Calculated properties

Compound, Symmetry, Case, Method, Remark, Volume [A^3/atom], experiment
CuAg2Co, "Ama2, No. 40", +2% strain applied along the [010] axis, SevenNet-l3i5 (machine-learned potential), -, 15.0, -
Al5Nb, "P-3m1, No. 164", -, PBEsol, -, 16.6, -
30R-zinc monosulfide, -, "initial structure: R3m, variant 1", Stillinger-Weber (force field), -, 19.7, ZnS (P63mc): volume 19.81 Å³/atom (diffraction)
Sn5MgO6, "P4mm, No. 99", under biaxial strain of -0.8% in the (001) plane, r2SCAN+D3(BJ), -, 17.1, -
Rb2AgInCl6 double perovskite, Fm-3m, -, PET-MAD-S 1.6+D3(BJ) (machine-learned potential), -, 27.7, -
CdSnTe2, "R-3m, No. 166", -, PET-OMat-S (machine-learned potential), -, 30.7, -
kesterite-type copper zinc tin sulphide, -, -, PET-OMat-S (machine-learned potential), -, 20.3, "volume 20.02 Å³/atom (293 K, diffraction)"
orthorhombic tridymite (SiO2), C2221, -, non-SCC DFTB (tight binding), -, 13.9, volume 15.08 Å³/atom (diffraction)
Sc3Y2N5, "C2/m, No. 12", under biaxial strain of +3% in the (100) plane, PBEsol, -, 13.1, -
Sn3C2Ge, "I-4m2, No. 119", -, PBE+D3(BJ), -, 19.8, -
Al4P3As, R3m, -0.5% uniaxial strain along [11-20], PET-OMAD-S+D3(BJ) (machine-learned potential), -, 20.5, -
δ′-dititanium nitride, -, under biaxial strain of +1.5% in the (001) plane, PBEsol, -, 12.6, unstrained Ti2N (I41/amd): volume 12.58 Å³/atom (diffraction)
Ti3SrBa2O9, "P4mm, No. 99", -, PBE, -, 13.0, -
Al3Sc2Y2N7, "R-3m, No. 166", -, PET-OMat-S (machine-learned potential), -, 11.1, -
TiHfSr2O6, "P4/mmm, No. 123", +1.5% strain applied along the [110] axis, PET-MAD-S 1.6 (machine-learned potential), -, 13.0, -
MgCd5S2Se4, "P3m1, No. 156", -, PBEsol, -, 26.7, -
Al3RhRu5Ti3, "P4mm, No. 99", +4.5% strain applied along the [100] axis, PET-OMat-S (machine-learned potential), -, 14.4, -
W3CrC2N2, "Fmm2, No. 42", -, PBEsol, -, 9.7, -
SiGe3O8, Immm, -, LDA, -, 8.9, -
Mo4S7Se, "Cm, No. 8", +1% strain applied along the [010] axis, GFN1-xTB (tight binding), doubtful: it relaxed to a cell whose proportions differ from the given one's by over 8%, 18.3, -
AlCu2ScO4, "P-3m1, No. 164", -, PBE, -, 11.7, -
AgNaB2Te4, "I422, No. 97", -, PET-OMat-S (machine-learned potential), -, 24.0, -
BiAg2InSb2, "R3m, No. 160", -, PBE, -, 27.4, -
Sn4Cu3Ag7Pd2, "Pm, No. 6", -3.6% strain applied along the [001] axis, PBEsol, -, 16.6, -